DFT results

Compound & Space group & Case & Functional & Remark & Magnetic moment [μB/atom] & experimental value \\
\hline
FeIrTi$_{2}$ & Fm$\bar{3}$m & - & r2SCAN+SOC & - & 0.22 & - \\
FeMn$_{2}$Sn & Cmcm & - & PBEsol & - & 1.27 & FeMn2Sn (alloy, P63/mmc): saturation moment per atom = 1.045 μB (5 K, neutron powder diffraction) \\
sanguite (potassium trichloridocuprate(II)) & - & (001) surface plane, slab thickness = 8.6 Å & HSE06 & not the ground state & 0.10 & - \\
FeMnSi & P$\bar{6}$2m & - & HSEsol & - & 1.75 & - \\